DFT results

According to PBE+U, CoTeO2F2 [C2/c, No. 15] has an atomic volume of 13.0 Å3/atom. According to PET-OMAD-S+D3(BJ) (machine-learned potential), Mg6ZnO7 [R-3m, No. 166] (+0.5% biaxial strain in the (11-20) plane) has an atomic volume of 9.3 Å3/atom. At the GGA-PBEsol level, LuGe2 [Cmmm, No. 65] (+2% biaxial strain in the (100) plane) shows an atomic volume of 19.8 Å3/atom. At the PW91 level, ordered Cd0.25Zn0.75S [Amm2, No. 38] shows an atomic volume of 23.1 Å3/atom. According to MACE-MPA-0 (machine-learned potential), ScAlO3 [I4/mcm, No. 140] has an atomic volume of 9.6 Å3/atom. In experiments on ScAlO3 (Pnma), the volume is 9.30 Å³/atom (293 K, diffraction). At the GGA-PBEsol level, YbMn2Sb2 [P-3m1, No. 164] (-1% biaxial strain in the (0001) plane) shows an atomic volume of 23.5 Å3/atom. As measured, unstrained YbMn2Sb2 (P-3m1) has a volume of 26.35 Å³/atom (diffraction). According to PET-OMAD-S (machine-learned potential), AuSn4 [Ccce, No. 68] (-1.2% uniaxial strain along [001]) has an atomic volume of 24.7 Å3/atom. In the lab, unstrained AuSn4 (Aea2) shows a volume of 24.84 Å³/atom (diffraction). According to GGA-PBE, HfMo2N3 [C2/m, No. 12] has an atomic volume of 10.7 Å3/atom. At the r2SCAN+D3(BJ) level, corundum-type In2O3 shows an atomic volume of 12.7 Å3/atom. When In2O3 (R-3c) is measured, the volume is 12.61 Å³/atom (diffraction). According to GGA-PBE, Sm2Co3Ga9 [Cmcm] has an atomic volume of 16.2 Å3/atom. At the rVV10 level, TaWO4 [P-6m2] (+1.5% biaxial strain in the (0001) plane) shows an atomic volume of 12.4 Å3/atom. At the PBE+D3 level, In5GaPBi5 [Pmm2, No. 25] shows an atomic volume of 29.2 Å3/atom. At the SevenNet-0 (machine-learned potential) level, ScTaNb2Mn2 [Imm2, No. 44] (-3% biaxial strain in the (001) plane) shows an atomic volume of 16.4 Å3/atom. According to r2SCAN+D4, Cd2Mg2S3Te [Pmmm, No. 47] has an atomic volume of 21.1 Å3/atom. At the GGA-PBEsol level, SrMg2Bi2 [P-3m1, No. 164] (+2.4% uniaxial strain along [11-20]) shows an atomic volume of 31.7 Å3/atom. According to PBE+D3(BJ), CuPt-ordered GaAs0.5Sb0.5 has an atomic volume of 25.8 Å3/atom.